Task: estimate the r2SCAN result for KLiNb2O6 (R3).
Answer: crystal density 4.338 g/cc, nearest-neighbor distance averaged over all atoms 1.977 Å, lattice constant a 5.565 Å, cell parameter along the c axis 14.04 Å and average bond length from Nb to its 6 closest atoms 2.012 Å

Q: What does SevenNet-0 (machine-learned potential) give for ordered Cd0.125Hg0.125Zn0.75Se (Cm)?
A: The shear modulus (VRH average) is 18.00 GPa, the VRH Young's modulus is 48.41 GPa, the maximum phonon frequency at Γ (simulation cell) is 208.8 cm^-1 and the ΔE_mix vs. P3m1 CdZn3Se4 and P3m1 HgZn3Se4 is 0.584 meV atom⁻¹.

Task: estimate the PBEsol result for the (100) surface of FeCoB2 (Pmn21) (4.5 Å film).
Answer: surface energy σ 3.45 J m⁻²

Q: What does PET-OMat-S (machine-learned potential) give for the Co2NiSi6(11-20) surface (P-3m1) (3.8 Å film)?
A: The surface energy σ is 1.50 J m⁻².

Task: estimate the HSE06@PBE result for the (010) facet of sanmartinite (ZnWO4) (5.8 Å film).
Answer: IP 8.67 eV

When KNa2AuO2 (Pnnm) is measured, the volume is 18.71 Å³/atom (diffraction).
Task: estimate the MACE-MPA-0 (machine-learned potential) result for KNa2AuO2 (Pnnm).
Answer: average volume per atom 18.9 Å3/atom

Q: What does PBE give for a Zn substitutional on Sb (5-fold site) in a sheet of Sb2STe2 (1 in 12)?
A: The substitutional energy is 0.30 eV.

Q: What does PBE give for the ZrTi2N3(010) surface (Immm) (4.4 Å film)?
A: The nearest-neighbor distance averaged over all atoms is 2.096 Å, the distance between the top and bottom atomic planes of the slab is 2.303 Å and the minimum distance between any two atoms is 2.067 Å.

Task: estimate the PBE result for the (010) surface of MnP-type ZrTe (Pnma) (9.3 Å film).
Answer: electron work function 3.64 eV

Q: What does PBEsol give for CsRbTiF6 (P3m1) (remark: doubtful)?
A: The hole effective mass (harmonic mean over directions) is 8.085 m₀.

Q: What does rev-vdW-DF2 give for a sheet of Ge3SSeTe (P3m1) (2 layers) (remark: doubtful)?
A: The electron work function is 6.01 eV.

Q: What does MACE-MPA-0 (machine-learned potential) give for the (010) surface of OsPtO4 (Cmmm) (12.9 Å film)?
A: The surface energy σ is 0.74 J m⁻².

Q: What does r2SCAN+rVV10 give for K2NaN9 (C2/m)?
A: The calculated VBM–CBM gap is 4.60 eV.

Task: estimate the PBE result for an In substitutional on Si in TiSi (Cmmm) (under +0.8% of biaxial strain in the (010) plane, 1 in 16) (remark: doubtful: it includes the strain energy of another functional's geometry).
Answer: substitutional energy 1.54 eV

Task: estimate the PET-OMat-S (machine-learned potential) result for the (100) surface of SrZnPF (P4/nmm) (6.1 Å film).
Answer: surface energy σ 0.72 J m⁻²

Experimentally, Ga0.75Al0.25As (alloy, F-43m) has a band gap of 1.81 eV (film, 300 K, direct, reflectivity).
Task: estimate the PBEsol result for a neutral As-on-Ga antisite (site 2 of 3) in Ga3AlAs4 (P1) (under +1% of biaxial strain in the (001) plane ({311} on the underlying cubic axes), 32-atom cell).
Answer: calculated largest gap near EF 0.400 eV and calculated electronic gap between occupied and empty levels 0.400 eV

Q: What does PBE+D3(BJ) give for SnPb3I8 (P-3m1)?
A: The compression modulus is 14 GPa.

Q: What does rSCAN give for a Hf substitutional on In in InGa2AsSb2 (I-4m2) (1 in 5)?
A: The calculated largest gap near EF is 0.528 eV and the calculated electronic gap between occupied and empty levels is 0.000 eV.

Task: estimate the PBEsol result for the NaCl-type ScC(001) surface (13.9 Å film).
Answer: DOS within ~0.2 eV of EF 0.754 states/eV per atom

Experimentally, PtCu3 (Pm-3m) has a band gap of 0 eV (ordered L1_2, metallic, no gap).
Q: What does PBEsol give for PtCu3 (Pm-3m)?
A: The calculated VBM–CBM gap is 0.00 eV.

Task: estimate the LAK result for a neutral P vacancy defect in GaAlNP (R3m) (28-atom cell, from the pure elements) (remark: doubtful: it includes the strain energy of another functional's geometry).
Answer: E_form 2.45 eV

Task: estimate the PBE result for the Ti4NbN5(001) surface (Immm) (15.2 Å film).
Answer: DOS within ~0.2 eV of EF 0.446 states/eV per atom

In the lab, ZrMo2 (Fd-3m) shows a = 7.596 Å (C15).
Q: What does r2SCAN give for ZrMo2 Laves phase?
A: The lattice constant a is 7.596 Å.

Task: estimate the PBE+D2 result for a freestanding sheet of CdCl2-type NiCl2 (3 layers).
Answer: IP 6.46 eV

Q: What does PBE give for the Mo3B2(100) surface (P4/mbm) (6.0 Å film)?
A: The nearest-neighbor distance averaged over all atoms is 2.098 Å, the distance between the top and bottom atomic planes of the slab is 4.720 Å and the minimum distance between any two atoms is 1.780 Å.

Task: estimate the PBEsol result for the ordered In0.4Al0.6P0.6As0.4(11-20) surface (R3m) (8.1 Å film).
Answer: IP 5.44 eV

Q: What does r2SCAN give for a neutral H interstitial defect in GaAl2P3 (Imm2) (30-atom cell, from the pure elements)?
A: The E_form is 2.07 eV.

Q: What does r2SCAN give for SrAu5 (P6/mmm)?
A: The DOS within ~0.4 eV of EF is 0.335 states/eV per atom.

Q: What does PBE give for ordered Sr0.5Ca0.5TiO3 (P4/mmm)?
A: The average volume per atom is 11.9 Å3/atom.

Q: What does PW91 give for the (110) surface of B2 NiAl (Pm-3m) (10.2 Å film)?
A: The DOS within ~0.2 eV of EF is 0.502 states/eV per atom.

As measured, CsCl (Pm-3m) has an ionisation energy of 7.71 eV (photoelectric threshold).
Q: What does PBEsol give for the rock-salt CsCl(001) surface (Fm-3m) (3.4 Å film)?
A: The IP is 5.69 eV.

Task: estimate the PBE result for a neutral Al vacancy defect in ordered Ga0.75Al0.25N (P-43m) (32-atom cell).
Answer: mean radial displacement of the defect's first coordination shell (positive outward) 0.248 Å and maximum atomic displacement in the host lattice 0.248 Å